Computed values

| formula | symmetry | case | experiment | theory | remark | result |
|---|---|---|---|---|---|---|
| AgCu5 | P-62m | - | - | TM | - | density of states within about 0.2 eV of the Fermi level 0.312 states/eV per atom |
| Sn2CdO2I2 | C2/m | - | - | DFT-HSE06 | - | computed smallest direct gap 2.529 eV |
| SrAg2Pb2 | P4/nmm | lattice fixed to that of SrAg2Sn2 | - | DFT-HSE06 | doubtful | density of states within about 0.2 eV of the Fermi level 0.451 states/eV per atom |
| Zn2Ga3AlO8 | R-3m | - | - | HSE06@PBE | - | computed band gap 4.7 eV |
| B2 RuGa | Pm-3m | (001) plane strained biaxially by +1.5% | - | DFT-HSE06 | - | computed band gap 0.0 eV |
| Sc4C3P | R-3m | - | - | DFT-PBEsol | without LO-TO splitting | highest zone-center phonon frequency 532 cm-1 |
| HfAuMn | I4mm | lattice fixed to that of HfPdMn | - | DFT-HSE06 | - | density of states within about 0.4 eV of the Fermi level 0.359 states/eV per atom; largest spin moment on one atom 4.108 μB |
| Cu2MgSnS3Se | Cc | - | - | DFT-PBEsol | - | volume 20 Å³/atom |
| NbIrCuAl | F-43m | - | - | PET-OMAD-S (machine-learned potential) | - | volume 14 Å³/atom |
| Ta2VMo5 | I4/mmm | - | - | DFT-r2SCAN | - | volume 16 Å³/atom |
| Au4Ni3 | Cm | - | - | PET-OMat-S (machine-learned potential) | - | lowest optical phonon at the zone centre (negative if imaginary) 67.93 cm⁻¹ |
| Bi3Se4 | R-3m | -2% biaxial strain in the (0001) plane | unstrained Bi3Se4 (R-3m): volume = 29.67 Å³/atom (diffraction) | GFN1-xTB (tight binding) | doubtful: it relaxed to a cell whose proportions differ from the given one's by over 8% | volume 26 Å³/atom |
| ZrAgAl | P-62m | - | - | DFT-r2SCAN | - | volume 19 Å³/atom |
| C12H12N2Te2 | P-1 | - | - | DFT (LDA) | - | computed band gap 1.3 eV |
| Sc4HfNi5 | P4/mmm | - | - | DFT-r2SCAN | - | formation energy -0.5 eV/atom |
| H6SeSBr2 | R3m | biaxially strained by +1% in the (0001) plane, cell otherwise fixed | - | HSE06+D3 | - | computed band gap 5.4 eV |